Computed values

formula & symmetry & system & functional & result & experiment \\
\hline
ZnCdSe₂ & No. 8 & -0.8% isotropic strain within the (001) plane & DFT (PBEsol) & unit cell dimension a 15.18 angstrom; b-axis length 4.095 angstrom; c lattice constant 7.229 angstrom; density 5.571 g/cc; ⟨dNN⟩ 2.488 angstrom; minimum first-shell distance around Se 2.430 angstrom & - \\
LuAuGe & P63mc & +1.5% uniaxial strain along [11-20] & DFT (PBE) & unit cell dimension a 4.437 angstrom; c lattice constant 7.153 angstrom; density 11.97 g/cc; ⟨dNN⟩ 2.749 angstrom; minimum first-shell distance around Au 2.653 angstrom; longest Au–neighbour distance in the first coordination sphere 2.953 angstrom & unstrained LuAuGe (P63mc): a = 4.378, c = 7.114 Å (X-ray diffraction) \\
Al₄GaP₃As₂ & No. 44 & - & DFT (PBE) & unit cell dimension a 3.958 angstrom; b-axis length 19.78 angstrom; c lattice constant 5.595 angstrom; density 3.188 g/cc; ⟨dNN⟩ 2.403 angstrom; minimum first-shell distance around P 2.386 angstrom & - \\
In₄PAs₃ & No. 160 & - & DFT (PBEsol) & unit cell dimension a 4.270 angstrom; c lattice constant 41.83 angstrom; density 5.394 g/cc; ⟨dNN⟩ 2.601 angstrom; minimum first-shell distance around In 2.552 angstrom; longest In–neighbour distance in the first coordination sphere 2.638 angstrom & - \\
BaLuPI₂ & No. 187 & P = 6 GPa & rVV10 & unit cell dimension a 4.332 angstrom; c lattice constant 11.16 angstrom; density 5.465 g/cc; ⟨dNN⟩ 2.997 angstrom & - \\
CoFeB & No. 57 & under uniaxial strain of +1.5% in the [001] direction & DFT (PBE) & unit cell dimension a 5.003 angstrom; b-axis length 5.010 angstrom; c lattice constant 4.267 angstrom; density 7.799 g/cc; ⟨dNN⟩ 2.138 angstrom; minimum first-shell distance around B 2.121 angstrom & - \\
GaIn₄PAs₄ & No. 107 & +1.5% isotropic strain within the (001) plane & DFT (PBE) & unit cell dimension a 4.051 angstrom; c lattice constant 28.09 angstrom; density 6.192 g/cc; ⟨dNN⟩ 2.734 angstrom; minimum first-shell distance around As 2.675 angstrom; longest As–neighbour distance in the first coordination sphere 2.995 angstrom & - \\
SnIn & No. 12 & - & DFT (PBEsol) & unit cell dimension a 5.785 angstrom; b-axis length 3.314 angstrom; c lattice constant 5.761 angstrom; density 7.501 g/cc; ⟨dNN⟩ 3.287 angstrom; conventional-cell β 110.6 deg & - \\
Al₂YLaO₆ & No. 123 & - & DFT (PBEsol) & unit cell dimension a 3.733 angstrom; c lattice constant 7.462 angstrom; density 6.032 g/cc; ⟨dNN⟩ 2.010 angstrom & - \\
Hf2Ta3WC6 & C2 & +2% uniaxial strain along [100] & DFT (PBE) & unit cell dimension a 5.635 angstrom; b-axis length 9.540 angstrom; c lattice constant 5.497 angstrom; density 13.80 g/cc; ⟨dNN⟩ 2.235 angstrom; minimum first-shell distance around C 2.218 angstrom & - \\
Ga₃In₅Se₅S₃ & No. 6 & - & r2SCAN+D3(BJ) & unit cell dimension a 6.710 angstrom; b-axis length 3.849 angstrom; c lattice constant 16.42 angstrom; density 4.990 g/cc; ⟨dNN⟩ 2.490 angstrom; conventional-cell β 90.09 deg & - \\
Al₇Cu₃Ir₂Ru₂ & No. 99 & - & DFT (PBE) & unit cell dimension a 3.019 angstrom; c lattice constant 20.75 angstrom; density 8.482 g/cc; ⟨dNN⟩ 2.572 angstrom; minimum first-shell distance around Ir 2.566 angstrom; longest Ir–neighbour distance in the first coordination sphere 3.026 angstrom & - \\